Crystal, Symmetry, Theory, Remark, Calculated band gap [eV], expt.
Tl2OF2, "Pnma, orthorhombic", r2SCAN meta-GGA, -, 1.66, -
barium zirconium nitride (BaZrN2), "P4/nmm, tetragonal", r2SCAN+rVV10, -, 1.43, "band gap 1.97 eV (polycrystal, optical absorption edge)"
GdBO3 (gadolinium borate), "Pbcm, orthorhombic", DFT (PBE), -, 2.56, -
Ba2ClF3, "P4/nmm, tetragonal", HSE06 hybrid DFT, -, 7.14, -
intermetallic NdMg5Pt3, "Amm2, orthorhombic", r2SCAN meta-GGA, 4f levels left out, 0.00, -
LiYOTe, "P4/nmm, tetragonal", r2SCANh, -, 2.54, -
TlTaO4, I41/a, HSE06 hybrid DFT, -, 3.18, -
intermetallic NdPd2Ag5, "I4/mmm, tetragonal", DFT (PBEsol), 4f levels left out, 0.00, -